Computed values

HSEsol run on CaSr2I6, I-site Te (Te_I) (next to 2 Ca and 1 Sr) in a sheet, substituted fraction x = 1/18 finished: E_vac − E_VBM = 6.63 eV
GGA-PBEsol run on PdSmKO3 [C2/m], (100) facet, 6.3 Å thick layer finished: highest spin magnetic moment among all atomic sites = 5.099 Bohr magnetons
PBE0 run on tetragonal zircon VBiO4 [I41/amd], vanadium-site Hf (Hf_V), 25% Hf doping (remark: doubtful) finished: total spin moment per cell = 0.250 Bohr magnetons, highest spin magnetic moment among all atomic sites = 0.029 Bohr magnetons
SevenNet-l3i5 (machine-learned potential) run on ZrHf6CN6 [Cm], N-site O (O_N) (site 2 of 6), substituted fraction x = 1/18 finished: substitution energy E_sub = -0.98 eV
optPBE-vdW run on HgSn2PbTe4 [P2/m], Sn-site In (In_Sn) (site 2 of 2), 12.5% In doping finished: electronic density of states near the Fermi level (within about 0.4 eV) = 0.375 states/eV per atom
DFT-LDA run on Rb2PtAs2 [C2/c], neutral Li interstitial, 30-atom cell finished: total spin moment per cell = 0.950 Bohr magnetons, highest spin magnetic moment among all atomic sites = 0.189 Bohr magnetons
DD-r²SCANH run on SiO2 [P212121], Si-site Te (Te_Si) (site 1 of 2), substituted fraction x = 1/8 finished: computed maximum bandgap in the neighbourhood of the Fermi energy = 7.858 eV, computed energy separation between the highest filled and lowest empty states = 7.858 eV; vs lab value: undoped SiO2 (quartz, P3121): band gap 9.0 eV (approximate)
PET-OMat-S (machine-learned potential) run on ordered Ta3.5Nb0.5N3 [C2/m] finished: average volume per atom = 12.0 Å³ per atom
r²SCAN run on Sn2Ta [Fddd], (100) facet, 4.2 Å thick layer finished: surface energy per unit area = 1.41 J/m^2
HISS run on BiIr2O6 [P-31m], (11-20) facet, 10.6 Å thick layer (remark: not the ground state; doubtful) finished: E_vac − E_VBM = 6.37 eV
r²SCAN run on triclinic TaBiO4, O-site C (C_O) (site 2 of 8), 3.12% C doping finished: computed maximum bandgap in the neighbourhood of the Fermi energy = 1.353 eV, computed energy separation between the highest filled and lowest empty states = 1.353 eV; vs lab value: undoped TaBiO4 (P-1): band gap 2.77 eV (powder, UV-visible diffuse reflectance)
GGA-PBEsol run on Al6CuCo5 [Cmmm] finished: unit-cell parameter a = 4.041 angstrom, cell length b = 12.13 angstrom, lattice parameter c = 5.637 angstrom
HSE run on Ta2Se, neutral Ta vacancy (14-fold site) in a sheet, 54-atom cell, Se-rich (remark: doubtful: it includes the strain energy of another functional's geometry) finished: formation enthalpy = 2.32 eV
DSH run on scheelite-type HfGeO4, Hf-site Ru (Ru_Hf), 25% Ru doping (remark: doubtful: differences from other cells or methods may come from unequal k-meshes, smearings or other settings) finished: highest spin magnetic moment among all atomic sites = 1.476 Bohr magnetons
PET-OMat-S (machine-learned potential) run on In5CoSc [P4/mmm], Co-site Fe (Fe_Co), substituted fraction x = 1/4 finished: substitution energy E_sub = 0.54 eV
r²SCAN run on Sc12Te11BrS12 [Imm2] finished: electronic density of states near the Fermi level (within about 0.4 eV) = 0.288 states/eV per atom
r²SCAN run on BaRhPdSb2 [P4/nmm], (100) surface, 4.7 Å film finished: mean NN distance = 2.705 angstrom, vertical distance between the film's topmost and bottommost nuclei = 3.148 angstrom, shortest nearest-neighbor distance = 2.547 angstrom
r²SCAN run on Cs2KCrBr6 [Fm-3m], (110) surface, 7.9 Å film finished: highest spin magnetic moment among all atomic sites = 2.942 Bohr magnetons
PET-OMAD-S (machine-learned potential) run on AgAuHf [P4/nmm] finished: elastic tensor component C44 = 67.41 GPa, Poisson's ratio (Voigt–Reuss–Hill average) = 0.337, polycrystalline P-wave velocity = 3.654 km/s, aggregate shear-wave velocity VS = 1.810 km/s, elastic Debye temperature θD = 229.9 K
BEEF-vdW run on NbO [Pm-3m], W substituting for Nb, 8.33% W finished: electronic density of states near the Fermi level (within about 0.4 eV) = 0.459 states/eV per atom
r²SCAN run on Bi5Cu2O12 [C2/m], neutral Bi vacancy defect (Vac_Bi) (site 2 of 3), 38 atoms per supercell (remark: doubtful) finished: electronic density of states near the Fermi level (within about 0.4 eV) = 0.221 states/eV per atom, total spin moment per cell = 6.993 Bohr magnetons, highest spin magnetic moment among all atomic sites = 0.966 Bohr magnetons
vdW-DF-C09 run on NiPt2 [I41/amd], (001) facet, 22.8 Å thick layer finished: magnetization M = 0.45 μB/atom
r²SCAN run on SrTe2 [I4/mcm] finished: unit-cell parameter a = 7.066 angstrom, lattice parameter c = 8.468 angstrom
PBEsol+DMFT run on IrFe4Cr [F-43m], Ir-site Pt (Pt_Ir), substituted fraction x = 1/4 finished: highest long-lived on-site d-electron moment in the paramagnetic (PM) phase = 3.709 Bohr magnetons, instantaneous d-shell moment (maximum over sites) = 3.931 Bohr magnetons